First-principles data

F6GeLiNa (space group P312) was studied in PBEsol+D3(BJ), where its electron band mass equals 0.77 m_0.
CdHgSSe3Zn2 (space group Cm) ((001) biaxial strain, ε = +0.75%) was studied in HSE06 hybrid DFT, where its largest Zn–ligand distance in the first coordination shell equals 2.493 Å and its relative change in the (001) interplanar spacing equals -0.818 %.
CaO3W (space group R-3c) was studied in r2SCAN meta-GGA, where its volumetric mass density equals 7.602 g/cm³, its average nearest-neighbor distance equals 2.071 Å, its cell length a equals 5.578 Å and its avg. NN distance at the W site (6 neighbors) equals 1.993 Å.
C4TiV3 (space group Cmmm) was studied in vdW-DF3-opt1, where its electronic DOS in a window of about ±0.2 eV centered on the Fermi energy equals 0.511 states/eV per atom.
Within DFT-LDA, AgNi2S4V (space group P-42m) (uniaxial [110] strain of +2.4%, laterally clamped) is found to have a magnetic moment per atom of 0.20 Bohr magnetons per atom.
silver indium diselenide (space group Pmn21) was studied in DFT (PBEsol), where its isotropic aggregate V_S equals 1.477 km s⁻¹ and its Debye temperature Θ_D from the average sound velocity equals 164.6 K. In the lab, AgInSe2 (I-42d) shows a transverse speed of sound of 1.51 km/s (by ultrasonic resonance interference, on a polycrystal). In the lab, AgInSe2 (chalcopyrite, I-42d) shows a Debye temperature of 138 K (single crystal).
La3P3SeSr3Te2 (space group Cm) was studied in optB88-vdW, where its calculated energy gap equals 0.96 eV.
Within TPSS, NaRbTa2S4 (space group P-3m1) is found to have a ΔE_f of -1.15 eV atom⁻¹.
Mo3S5Se3Ti (space group P3m1) (in the TiSn3S5Se3 lattice) was studied in optPBE-vdW, where its magnetic moment per atom equals 0.33 Bohr magnetons per atom.
InPtRhZn (space group Pmmm) was studied in r²SCAN+D3(BJ)-ATM, where its ΔE_f equals -0.54 eV atom⁻¹.
Within LDA+U, nickel stannate (space group R-3) is found to have a maximum spin magnetic moment on a single atom of 1.774 μB.
Sc2SnTe4 (space group R-3m) was studied in rVV10 (remark: without LO-TO splitting), where its top zone-centre optical mode equals 225 cm^-1.
Within r2SCAN meta-GGA, AlPSSe3 (space group P1) is found to have a cell length a of 5.799 Å, a b of 5.892 Å, a cell parameter along the c axis of 6.087 Å, a volumetric mass density of 3.502 g/cm³ and an average nearest-neighbor distance of 2.178 Å.
Within r²SCAN+rVV10, Hg2Pb2SeTe3 (space group R-3m) is found to have a ΔE_f of -0.26 eV atom⁻¹.
Co6Ga2Sc3Ti (space group Immm) was studied in PET-OMat-S (machine-learned potential), where its Hill shear modulus equals 63.45 GPa, its Hill Young's modulus E_H equals 165.3 GPa, its frequency of the highest optical mode at Γ in the computed cell equals 322.3 cm^-1, its energy relative to the composition-weighted average of ScTiCo2 and ScGaCo2 in their Fm-3m forms equals -5.754 meV/atom, its ν_H equals 0.302 and its speed of sound (longitudinal, polycrystalline) equals 5.706 km s⁻¹.
Within BLYP, CdSeTeZn (space group P3m1) is found to have a mean atomic volume of 30.9 Å3/atom.
Within r2SCAN meta-GGA, Ba2CuFO2 (space group R-3m) (+2% biaxial strain in (0001), no Poisson relaxation) is found to have an average nearest-neighbor distance of 2.259 Å, a smallest first-neighbour distance of copper of 1.795 Å and a largest Cu–ligand distance in the first coordination shell of 1.795 Å.
Within HISS, AgTi2 (space group I4/mmm) is found to have a lowest optical phonon frequency at Γ (imaginary shown as negative) of 129.9 cm^-1.
4H-germanium (space group P63/mmc) (initial space group P63/mmc) was studied in DFT (PBEsol), where its total energy with respect to the diamond structure equals 11.66 meV/atom.
Within N12, LuNaO2 (space group P63/mmc) (at 4 GPa) is found to have a static dielectric constant of 12.8.
Ga2Ru (space group Fddd) was studied in HSE03, where its calculated energy gap equals 0.44 eV. In the lab, it shows a band gap of 0.42 eV.
Within HSE06 hybrid DFT, Co2NiP6Si3 (space group C2) (remark: doubtful: the cells may differ in a second way, such as a distortion that only some of them made, so their differences needn't come from the stated change) is found to have a lowest optical phonon frequency at Γ (imaginary shown as negative) of 98.46 cm^-1.
Ir3RhTa2Ti2 (space group Fmmm) (in the Ta2Mn2Ir3Rh lattice) was studied in r2SCAN meta-GGA (remark: without LO-TO splitting), where its top zone-centre optical mode equals 283 cm^-1.
Within BEEF-vdW, Zr4Se7S (space group Cm) is found to have a mean atomic volume of 27.9 Å3/atom.